Computed values

PET-OMat-S (machine-learned potential) gives V₄CuTe₈ (F4̄3m, cubic) a lowest Γ-point phonon frequency excluding acoustic modes (imaginary reported as negative) of 67.50 cm^-1. hybrid DFT (HSE06) gives ScNbO4 (Cmmm) (+1.6% uniaxial strain along [100], other dimensions held) a theoretical VBM–CBM gap of 3.6 eV. Experiment gives ScNbO4 (P2/c) an optical gap of 4.8 eV (from a fit with excitons, not a Tauc plot, at room temperature, by diffuse reflectance, on a powder). DFT (LDA) predicts that RuNi2Al3 (P4/mmm) (remark: doubtful: it includes the strain energy of another functional's geometry) has a formation energy per atom of -0.7 eV/atom. DFT (LDA) predicts that CSe₂ (P4₂/mnm, tetragonal) (P = 2 GPa) (remark: without LO-TO splitting) has a highest phonon wavenumber at q = 0 (without LO–TO splitting) of 1252 cm^-1. TASK gives CTe₂ (Cmce, orthorhombic) (P = 4 GPa) a near-Fermi-level density of states (DOS, window half-width ≈ 0.2 eV) of 0.104 states/eV per atom. r2SCAN+D3(BJ) gives Bi2OSe2 (P4/nmm) (at 2 GPa) a me* of 0.18 m0. DFT (PBEsol) predicts that Co₂Ag₂Ir₃ (Cm, monoclinic) has a near-Fermi-level density of states (DOS, window half-width ≈ 0.2 eV) of 1.144 states/eV per atom, a spin polarization near the Fermi level of -13.23 % and a largest atomic spin magnetic moment of 1.685 μ_B. DFT (PBEsol) gives Sr₂Au₄AgSn₃ (P4̄m2, tetragonal) ((001) biaxial strain, ε = +2%) a theoretical VBM–CBM gap of 0.0 eV. DFT (PBEsol) predicts that TaNbAsP (Cm, monoclinic) (remark: without LO-TO splitting) has a highest phonon wavenumber at q = 0 (without LO–TO splitting) of 392 cm^-1. HSE06+D3 predicts that Ga₃AlSe₂S₂ (P3m1, trigonal) (-1.2% strain applied along the [11̄00] axis) has a strain averaged over the two transverse directions of 0.304 %. DFT (PBEsol) predicts that Cs₂TcF₆ (P3̄m1, trigonal) has a formation energy per atom of -2.5 eV/atom. DFT (r2SCAN) predicts that SbInF₆ (R3̄, rhombohedral) (remark: doubtful: two programs disagree under PBEsol) has a VRH Poisson's ratio of 0.136. hybrid DFT (HSE06) gives Gd2BiO2 (I4/mmm) a magnetization M of 2.8 μ_B/atom. DFT (PBEsol) predicts that Nb₂Ta₅ (R3̄m, rhombohedral) (in the unit cell of Nb₂W₅) has a near-Fermi-level density of states (DOS, window half-width ≈ 0.2 eV) of 1.242 states/eV per atom. SevenNet-l3i5+D3(BJ) (machine-learned potential) predicts that MgTe2O5 (C2/c) has a volume of 14 Å3/atom. Measurements on MgTe2O5 (Pbcn) find a volume of 14.44 Å³/atom (295 K, diffraction). DFT (r2SCAN) gives Hf₃NbO₈ (Cmmm, orthorhombic) (+1.5% strain applied along the [010] axis) an a-axis length of 7.132 Å, a b-axis length of 10.21 Å, a c lattice constant of 3.545 Å, a volumetric mass density of 9.726 g/cm3, an average nearest-neighbor distance ⟨dNN⟩ of 2.183 Å and a shortest Nb–neighbor distance in the first coordination shell of 2.176 Å. DFT (PBEsol) predicts that Ti₂ZnGa (P4/mmm, tetragonal) ((001) biaxial strain, ε = +3.6%) has a theoretical VBM–CBM gap of 0.0 eV. PBEsol+DMFT gives FePb2C6N6 (P-3) a max. long-lived d moment (PM state) of 0.000 μ_B and a largest instantaneous d-electron local moment of 1.437 μ_B. DFT (PBEsol) predicts that Ti2RuNi2Ag5 (P4/mmm) has a theoretical VBM–CBM gap of 0.0 eV. DFT (LDA) predicts that Au₂AlGaO₄ (R3̄m, rhombohedral) has a formation energy per atom of -1.9 eV/atom. PET-OMat-S (machine-learned potential) gives IrNiCu₂ (C2/m, monoclinic) a bulk modulus of 195 GPa. MEAM (force field) gives NiCu (P3m1) a volume of 11 Å3/atom. DFT (PBEsol) predicts that PbZn₇O₈ (P3m1, trigonal) has a hole effective mass (harmonic mean over directions) of 2.309 m0. HSEsol predicts that Mg2LaTaO6 (R3) has a theoretical VBM–CBM gap of 5.8 eV. r2SCAN+rVV10+SOC predicts that UCoGa₅ (P4/mmm, tetragonal) ((001) biaxial strain, ε = +1%) has a volume of 17 Å3/atom. As measured, unstrained UCoGa5 (P4/mmm) has a volume of 17.24 Å³/atom (diffraction). hybrid DFT (HSE06) predicts that Cs₂MnF₄ (I4/mmm, tetragonal) (remark: not the ground state) has a C33 of 45.76 GPa, a C44 of 9.95 GPa, a largest atomic spin magnetic moment of 4.447 μ_B, a VRH Poisson's ratio of 0.302, a longitudinal sound velocity vl (polycrystalline) of 3.317 km/s and a transverse wave speed cT in a polycrystalline solid of 1.765 km/s. DFT (PBEsol) predicts that Hf₃RhCo₂Al₃ (P6̄2m, hexagonal) (remark: without LO-TO splitting) has a highest phonon wavenumber at q = 0 (without LO–TO splitting) of 361 cm^-1. PET-OMat-S (machine-learned potential) predicts that CrVCo₄Al₂ (R3̄m, rhombohedral) has a volume of 12 Å3/atom. MVS predicts that GaBiSe (R3̄m, rhombohedral) has a near-Fermi-level density of states (DOS, window half-width ≈ 0.2 eV) of 0.374 states/eV per atom. r2SCANh gives EuFCl (P4/nmm, tetragonal) (-1% strain applied along the [001] axis) a magnetization M of 2.3 μ_B/atom. GW (G₀W₀@PBEsol) gives Al2GeTe (I-42d) (at 4 GPa) a theoretical VBM–CBM gap of 1.5 eV. DFT (r2SCAN) gives SrPdNiGa5 (Imm2) (+6.75% shear strain between [100] and [001]) a near-Fermi-level density of states (DOS, window half-width ≈ 0.2 eV) of 0.280 states/eV per atom.